Simulation summary

formula  space group  measured  theory  E_f [eV per atom]
zinc-blende gallium antimonide  -  formation enthalpy = -44 kJ/mol, or -0.228 eV/atom (zincblende, 298 K)  DFT (r2SCAN)  -0.23
Li₂WO₃(TeO₃)  P2₁/c  -  hybrid DFT (HSE06)  -1.87
potassium red bronze (KMo₃O₉)  -  -  DFT (PBE)  -2.01
tetrahydroxydiboron  P2₁/c  H4B2O4 (phase not stated): formation enthalpy = -335.6 kcal/mol (single crystal, 298 K, reaction calorimetry)  BEEF-vdW  -1.32
Sr2AlNbO6  Fm-3m  -  PBE0  -3.13
rock-salt lithium fluoride  -  formation enthalpy = -616.9 kJ/mol (298 K, NIST-JANAF thermochemical tables)  RPBE  -2.84
Bi₂Hg₃S₂Cl₈  C2/m  -  optB86b-vdW  -0.86
tetragonal spinel manganese(II,III) oxide  -  formation enthalpy = -1387.8 kJ/mol (298 K)  DFT (PBEsol)  -1.58
potassium triniobate  Cmcm  -  PBE0  -2.74
perovskite KZnF3  Pm-3m  -  HSE06+D3  -2.75
MnP-type platinum silicide  -  formation enthalpy = -120 kJ/mol (298.15 K)  OFR2  -0.66
Re₂P  Pnma  -  r²SCAN+D4  -0.34
OsAl₂  I4/mmm  -  r²SCAN, corrected for spin-orbit coupling  -0.61
γ-copper(I) bromide  -  formation enthalpy = -0.542 eV/atom (298 K)  SCAN  -0.29
SiS2-type beryllium chloride  -  formation enthalpy = -490 kJ/mol (powder, 298 K, reaction calorimetry)  r²SCAN0  -1.67
alpha-bismuth triborate  C2  -  r²SCAN0  -2.32
CuSO₄·5H₂O  P1̄  formation enthalpy = -2279.7 kJ/mol for CuSO4(H2O)5  vdW-DF2  -1.00
chalcopyrite cadmium silicon arsenide  -  formation enthalpy = -74.5 kJ/mol  r²SCAN+D4  -0.20
CASN  Cc  -  optB88-vdW  -1.53
RbSb  P2₁2₁2₁  formation enthalpy = -100 kJ/mol (298.15 K, National Bureau of Standards selected value)  optB86b-vdW  -0.47
defect chalcopyrite zinc gallium selenide  -  -  DFT (PBEsol)  -0.62
chalcopyrite silver indium selenide  -  formation enthalpy = -241.8 kJ/mol  rVV10  -0.36
B3 aluminum arsenide  -  formation enthalpy = -116.3 kJ/mol (zincblende, 300 K)  rev-vdW-DF2  -0.53
rutile zinc fluoride  -  formation enthalpy = -764 kJ/mol (298 K, thermochemical tables)  DFT (r2SCAN)  -2.58